DFT results

| Formula | Space group | Case | expt. | Method | Remark | Result |
|---|---|---|---|---|---|---|
| cubic RbOsO3 (rubidium osmium oxide) | Pn-3 | - | - | DFT (r2SCAN) | - | magnetic moment 0.00 μB/atom |
| monoclinic Ag2S (silver sulfide) | C2/c | - | - | r2SCAN+D4 | - | magnetic moment 0.00 μB/atom |
| MnSi2O5 | C2/c | - | - | r2SCAN+U | - | density 4.08 g/cm³; energy above competing phases 70 meV/atom |
| B1 MgO | - | - | density 3.58 g/cm³ (magnesia), cohesive energy 991 kJ/mol (0 K, from formation enthalpies) | DFT (PBE) | - | density 3.48 g/cm³; energy above competing phases -1426 meV/atom; cohesive energy 4.99 eV/atom |
| Mn2Ni3Ge | P63/mmc | - | - | r2SCAN+rVV10 | - | volume 12.3 Å³/atom |
| rhombohedral CrTaV2O6 (chromium tantalum vanadium oxide) | R3 | transition: Néel | - | r2SCAN+U fit to orders, Monte Carlo | - | Néel temperature by the fit to orders 319 K |
| orthorhombic K2PdP2 (potassium palladium phosphide) | Cmcm | - | volume 26.05 Å³/atom (diffraction) | DFT (r2SCAN) | - | volume 26.4 Å³/atom |
| rhombohedral Li2AgCuF6 (lithium silver copper fluoride) | R-3 | - | - | DFT (r2SCAN) | - | density 4.35 g/cm³; energy above competing phases 34 meV/atom; cohesive energy 3.71 eV/atom |
| hexagonal KBeSb (potassium beryllium antimonide) | P63/mmc | - | - | DFT (r2SCAN) | - | magnetic moment 0.00 μB/atom |
| trigonal NaLuHgF6 (sodium lutetium mercury fluoride) | P-3 | - | - | PBE0 | - | formation energy -3.04 eV/atom |
| rhombohedral Re3SiAs6 | R-3m | - | - | r2SCAN+rVV10 | - | bulk modulus 186 GPa |
| LiMg2PS | P3m1 | - | - | DFT (r2SCAN) | - | calculated band gap 2.65 eV |
| monoclinic KBiF4 (potassium bismuth fluoride) | P21 | - | - | hybrid DFT (HSE06) | - | calculated band gap 6.32 eV |
| hexagonal GaMgSe2Br | P63mc | - | - | hybrid DFT (HSE06) | - | calculated band gap 1.98 eV |
| tetragonal intermetallic LuFe2Ga2 | I4/mmm | - | - | DFT (r2SCAN) | - | density 8.82 g/cm³; cohesive energy 4.16 eV/atom; states at Fermi level 0.581 per eV per atom |
| orthorhombic PbBiAuO2 (lead bismuth gold oxide) | Cmcm | - | - | r2SCAN+rVV10 | - | bulk modulus 61 GPa |
| hexagonal CsHgAs (cesium mercury arsenide) | P63/mmc | - | - | HSEsol | - | density 6.66 g/cm³; energy above competing phases -44 meV/atom |
| tetragonal ThCo2Si2 (thorium cobalt silicide) | I4/mmm | - | - | DFT (r2SCAN) | - | formation energy -0.74 eV/atom |
| B7C10N3 | P-4m2 | - | - | DFT (r2SCAN) | - | volume 6.1 Å³/atom |
| monoclinic Nb2SeI6 | C2/c | - | - | r2SCAN+rVV10 | - | magnetic moment 0.00 μB/atom |
| orthorhombic intermetallic IrIn2 | Fddd | - | - | DFT (r2SCAN) | - | formation energy -0.25 eV/atom |
| Na2GeOS2 | Cmc21 | - | - | DFT (r2SCAN) | - | magnetic moment 0.00 μB/atom |
| MnSbTe | P213 | - | - | DFT (r2SCAN) | - | largest atomic moment 4.13 μB; magnetisation 0.59 T; size of the spin polarisation at Fermi level 100 %; lead of parallel spins over the best other order 176.7 meV per magnetic atom |
| orthorhombic TaSbO4F2 | Imma | - | - | DFT (r2SCAN) | - | volume 18.0 Å³/atom |
| orthorhombic BaZnAs (barium zinc arsenide) | Immm | - | - | DFT (r2SCAN) | - | magnetic moment 0.00 μB/atom |
| BeSiP2 | P-4m2 | - | - | DFT (PBE) | - | formation energy -0.39 eV/atom |
| monoclinic Cu2NiO3 (copper nickel oxide) | C2/m | - | - | DFT (r2SCAN) | - | volume 9.6 Å³/atom |
| cubic Cs2SrMgF6 (cesium strontium magnesium fluoride) | Fm-3m | - | - | DFT (PBE) | - | density 4.47 g/cm³; energy above competing phases 5 meV/atom; cohesive energy 4.47 eV/atom |
| monoclinic Cs4CuO4 (cesium copper oxide) | C2/m | - | - | DFT (r2SCAN) | the magnetic order is undecided | largest atomic moment 0.23 μB; magnetisation 0.05 T; lead of parallel spins over the best other order 0.0 meV per magnetic atom |
| orthorhombic BaMgSi (barium magnesium silicide) | Cmc21 | - | BaMgSi (P4/nmm): volume 27.88 Å³/atom (diffraction) | DFT (r2SCAN) | - | volume 28.6 Å³/atom |
| rhombohedral HoZrS2 (holmium zirconium sulfide) | R-3m | - | - | DFT (PBE) | 4f levels left out | calculated band gap 0.00 eV |
| tetragonal intermetallic MgNb2Ni3Sn3 | I-4m2 | - | - | DFT (r2SCAN) | - | volume 18.0 Å³/atom |